tetragonal Cs$_{3}$MgCl$_{5}$ (I4/mcm, #140) by DFT (PBEsol) => elastic stiffness constant C$_{33}$ 22.33 GPa, elastic stiffness constant C$_{44}$ 10.71 GPa, ν$_{VRH}$ 0.260, longitudinal wave speed c$_{L}$ in a polycrystal 2.677 km s⁻¹, transverse sound velocity v$_{t}$ of the polycrystalline aggregate 1.526 km s⁻¹, θ$_{D}$^el 155.9 K
rhombohedral BiSbS$_{3}$ (R3m, #160) by rev-vdW-DF2 => elastic stiffness constant C$_{33}$ 37.56 GPa, elastic stiffness constant C$_{44}$ 21.36 GPa, ν$_{VRH}$ 0.237
1T-HfSe$_{2}$ (P-3m1, #164) by optB88-vdW => elastic stiffness constant C$_{33}$ 36.55 GPa, elastic stiffness constant C$_{44}$ 9.63 GPa
rhombohedral WO$_{2}$ (R3m, #160) by rVV10 => elastic stiffness constant C$_{33}$ 65.85 GPa, elastic stiffness constant C$_{44}$ 13.60 GPa
rhombohedral CdPbSe$_{2}$ (R-3m, #166) by DFT (PBEsol) => elastic stiffness constant C$_{33}$ 86.45 GPa, elastic stiffness constant C$_{44}$ 30.33 GPa, ν$_{VRH}$ 0.325, longitudinal wave speed c$_{L}$ in a polycrystal 3.487 km s⁻¹, transverse sound velocity v$_{t}$ of the polycrystalline aggregate 1.777 km s⁻¹, θ$_{D}$^el 202.0 K
rhombohedral CdI$_{2}$ (R-3m, #166) by PBE+D3(BJ) => elastic stiffness constant C$_{33}$ 22.01 GPa, elastic stiffness constant C$_{44}$ 5.96 GPa, ν$_{VRH}$ 0.279; vs lab value: CdI2 (CdI2 type, P-3m1): Poisson's ratio 0.305 (298 K, Hill average from single-crystal constants, Brillouin scattering)
trigonal MgSnN$_{2}$ (P3m1, #156), in the unit cell of MgGeN$_{2}$ by r2SCAN meta-GGA => elastic stiffness constant C$_{33}$ 348.8 GPa, elastic stiffness constant C$_{44}$ 29.26 GPa, ν$_{VRH}$ 0.404, longitudinal wave speed c$_{L}$ in a polycrystal 7.266 km s⁻¹, transverse sound velocity v$_{t}$ of the polycrystalline aggregate 2.920 km s⁻¹, θ$_{D}$^el 431.0 K
wurtzite BeSe by DFT (PBE) => elastic stiffness constant C$_{33}$ 173.0 GPa, elastic stiffness constant C$_{44}$ 44.01 GPa
hexagonal MgZn$_{2}$O$_{3}$ (P6$_{3}$mc, #186) by r2SCAN meta-GGA => elastic stiffness constant C$_{33}$ 195.8 GPa, elastic stiffness constant C$_{44}$ 43.25 GPa, ν$_{VRH}$ 0.356, longitudinal wave speed c$_{L}$ in a polycrystal 6.500 km s⁻¹, transverse sound velocity v$_{t}$ of the polycrystalline aggregate 3.074 km s⁻¹, θ$_{D}$^el 452.2 K
tetragonal Tl$_{2}$Te$_{5}$ (I4/m, #87) by DFT (PBE) => elastic stiffness constant C$_{33}$ 34.87 GPa, elastic stiffness constant C$_{44}$ 3.19 GPa, ν$_{VRH}$ 0.235, longitudinal wave speed c$_{L}$ in a polycrystal 1.732 km s⁻¹, transverse sound velocity v$_{t}$ of the polycrystalline aggregate 1.019 km s⁻¹, θ$_{D}$^el 100.5 K
rhombohedral Sb$_{2}$S$_{3}$ (R-3m, #166) by PBE+D3(BJ) => elastic stiffness constant C$_{33}$ 41.23 GPa, elastic stiffness constant C$_{44}$ 23.88 GPa
tetragonal ScBN$_{2}$ (P4/mmm, #123) by DFT (PBE) => elastic stiffness constant C$_{33}$ 326.3 GPa, elastic stiffness constant C$_{44}$ 111.9 GPa
wurtzite AlN (P63mc) by DFT (PBEsol) => elastic stiffness constant C$_{33}$ 355.6 GPa, elastic stiffness constant C$_{44}$ 111.7 GPa, ν$_{VRH}$ 0.253, empirical Vickers hardness estimate 18.09 GPa, longitudinal wave speed c$_{L}$ in a polycrystal 10.55 km s⁻¹, transverse sound velocity v$_{t}$ of the polycrystalline aggregate 6.068 km s⁻¹; vs lab value: C33 395 GPa (wurtzite), C44 118 GPa (hexagonal, single crystal, 298 K), Poisson's ratio 0.25 (ceramic, hot-pressed), Vickers hardness 1200 kgf/mm² (hexagonal), longitudinal speed of sound 10400 m/s (single crystal, thickness extensional mode), transverse speed of sound 6.396 km/s (single crystal, average of measured single-crystal elastic constants)
trigonal AlGa$_{2}$N$_{3}$ (P3m1, #156) by DFT (PBEsol) => elastic stiffness constant C$_{33}$ 406.9 GPa, elastic stiffness constant C$_{44}$ 94.59 GPa, ν$_{VRH}$ 0.260, empirical Vickers hardness estimate 16.64 GPa, longitudinal wave speed c$_{L}$ in a polycrystal 8.075 km s⁻¹, transverse sound velocity v$_{t}$ of the polycrystalline aggregate 4.599 km s⁻¹
trigonal TiSiC$_{2}$ (P3m1, #156) by DFT (PBE) => elastic stiffness constant C$_{33}$ 215.3 GPa, elastic stiffness constant C$_{44}$ 66.73 GPa, hole effective mass m$_{h}$* harmonically averaged over directions 0.397 m₀
rutile TiO2 (P42/mnm) by DFT (PBEsol) => elastic stiffness constant C$_{33}$ 497.2 GPa, elastic stiffness constant C$_{44}$ 119.1 GPa, ν$_{VRH}$ 0.291; vs lab value: C33 483.95 GPa (rutile, single crystal, 298 K), C44 125 GPa (rutile, single crystal, 293 K), Poisson's ratio 0.28 (296 K, purity 99.6%, sample density 4.01 g/cm3)
tetragonal SnSiO$_{4}$ (P-42$_{1}$m, #113) by DFT (PBEsol) => elastic stiffness constant C$_{33}$ 550.9 GPa, elastic stiffness constant C$_{44}$ 125.1 GPa, ν$_{VRH}$ 0.263, longitudinal wave speed c$_{L}$ in a polycrystal 8.237 km s⁻¹, transverse sound velocity v$_{t}$ of the polycrystalline aggregate 4.674 km s⁻¹, θ$_{D}$^el 720.9 K
GeSi3 (P-4m2) by LAK => elastic stiffness constant C$_{33}$ 161.9 GPa, elastic stiffness constant C$_{44}$ 83.16 GPa
tetragonal Cs$_{2}$BrI (P4/mmm, #123) by DFT (PBE) => elastic stiffness constant C$_{33}$ 23.89 GPa, elastic stiffness constant C$_{44}$ 3.73 GPa
wurtzite ZnSe (P6$_{3}$mc, #186) by PBE+D3(BJ) => elastic stiffness constant C$_{33}$ 122.8 GPa, elastic stiffness constant C$_{44}$ 21.97 GPa, ν$_{VRH}$ 0.314, longitudinal wave speed c$_{L}$ in a polycrystal 4.338 km s⁻¹, transverse sound velocity v$_{t}$ of the polycrystalline aggregate 2.261 km s⁻¹, θ$_{D}$^el 265.3 K; vs lab value: ZnSe (F-43m): Poisson's ratio 0.28 (polycrystal, CVD), longitudinal speed of sound 4.58 km/s, transverse speed of sound 2.46 km/s; ZnSe (cubic, F-43m): Debye temperature 270 K (single crystal)
trigonal In$_{3}$AlP$_{4}$ (P3m1, #156) by DFT (PBEsol) => elastic stiffness constant C$_{33}$ 142.0 GPa, elastic stiffness constant C$_{44}$ 28.10 GPa
trigonal GaAlP$_{2}$ (P3m1, #156) by DFT-LDA => elastic stiffness constant C$_{33}$ 185.6 GPa, elastic stiffness constant C$_{44}$ 39.83 GPa
tetragonal C$_{3}$Si (P-4m2, #115) by r2SCAN meta-GGA => elastic stiffness constant C$_{33}$ 699.8 GPa, elastic stiffness constant C$_{44}$ 320.7 GPa, ν$_{VRH}$ 0.135, empirical Vickers hardness estimate 42.04 GPa, longitudinal wave speed c$_{L}$ in a polycrystal 14.08 km s⁻¹, transverse sound velocity v$_{t}$ of the polycrystalline aggregate 9.147 km s⁻¹
FeAl2 (I4/mmm), on the lattice of RuAl2 by DFT (PBEsol) => elastic stiffness constant C$_{33}$ 175.3 GPa, elastic stiffness constant C$_{44}$ 127.2 GPa, ν$_{VRH}$ 0.190, longitudinal wave speed c$_{L}$ in a polycrystal 6.915 km s⁻¹, transverse sound velocity v$_{t}$ of the polycrystalline aggregate 4.279 km s⁻¹, θ$_{D}$^el 587.3 K
cristobalite-type BAsO$_{4}$ by DFT (PBEsol) => elastic stiffness constant C$_{33}$ 105.4 GPa, elastic stiffness constant C$_{44}$ 48.14 GPa, ν$_{VRH}$ 0.190, longitudinal wave speed c$_{L}$ in a polycrystal 5.454 km s⁻¹, transverse sound velocity v$_{t}$ of the polycrystalline aggregate 3.376 km s⁻¹, θ$_{D}$^el 489.4 K
wurtzite AlSb (P63mc) by PW91 => elastic stiffness constant C$_{33}$ 106.4 GPa, elastic stiffness constant C$_{44}$ 23.33 GPa
rhombohedral Sr$_{2}$NF (R-3m, #166) by DFT (PBE) => elastic stiffness constant C$_{33}$ 84.17 GPa, elastic stiffness constant C$_{44}$ 24.06 GPa, ν$_{VRH}$ 0.251, longitudinal wave speed c$_{L}$ in a polycrystal 4.687 km s⁻¹, transverse sound velocity v$_{t}$ of the polycrystalline aggregate 2.703 km s⁻¹, θ$_{D}$^el 332.1 K
wurtzite BP (P63mc) by BLYP => elastic stiffness constant C$_{33}$ 420.0 GPa, elastic stiffness constant C$_{44}$ 135.6 GPa, ν$_{VRH}$ 0.103, empirical Vickers hardness estimate 24.16 GPa, longitudinal wave speed c$_{L}$ in a polycrystal 11.24 km s⁻¹, transverse sound velocity v$_{t}$ of the polycrystalline aggregate 7.477 km s⁻¹; vs lab value: BP (F-43m): Poisson's ratio 0.19, Vickers hardness 28 GPa (polycrystal, load 10 N, Vickers microhardness)
trigonal Hf$_{2}$SSe$_{3}$ (P3m1, #156) by r²SCAN+rVV10 => elastic stiffness constant C$_{33}$ 36.56 GPa, elastic stiffness constant C$_{44}$ 10.69 GPa, ν$_{VRH}$ 0.217
trigonal Zn$_{2}$SSe (P3m1, #156) by DFT (PBEsol) => elastic stiffness constant C$_{33}$ 136.9 GPa, elastic stiffness constant C$_{44}$ 25.52 GPa, ν$_{VRH}$ 0.312, longitudinal wave speed c$_{L}$ in a polycrystal 4.818 km s⁻¹, transverse sound velocity v$_{t}$ of the polycrystalline aggregate 2.519 km s⁻¹, θ$_{D}$^el 305.1 K
NbMo3N4 (P-6m2) by DFT (PBEsol) => elastic stiffness constant C$_{33}$ 782.3 GPa, elastic stiffness constant C$_{44}$ 251.8 GPa, ν$_{VRH}$ 0.237, longitudinal wave speed c$_{L}$ in a polycrystal 8.687 km s⁻¹, transverse sound velocity v$_{t}$ of the polycrystalline aggregate 5.101 km s⁻¹, θ$_{D}$^el 780.9 K
trigonal In$_{2}$GaAl$_{3}$P$_{6}$ (P3m1, #156), in the unit cell of In$_{2}$GaAl$_{3}$As$_{6}$ by DFT (PBE) => elastic stiffness constant C$_{33}$ 105.7 GPa, elastic stiffness constant C$_{44}$ 31.82 GPa, ν$_{VRH}$ 0.155, longitudinal wave speed c$_{L}$ in a polycrystal 5.397 km s⁻¹, transverse sound velocity v$_{t}$ of the polycrystalline aggregate 3.448 km s⁻¹, θ$_{D}$^el 383.5 K